Calculated properties

Compound & Symmetry & Method & Cell volume per atom [Å³ per atom] & expt. \\
\hline
YSc$_2$SbO$_7$ & Cmcm & r²SCAN & 11.9 & - \\
NiIr$_2$Pt$_6$ & Immm & r²SCAN & 14.6 & - \\
Na$_3$O(OH) & Pnma & r²SCAN & 12.7 & - \\
rock-salt ZrC & Fm$\bar{3}$m & r²SCAN+rVV10 & 13.0 & volume = 12.98 Å³/atom (298 K, diffraction) \\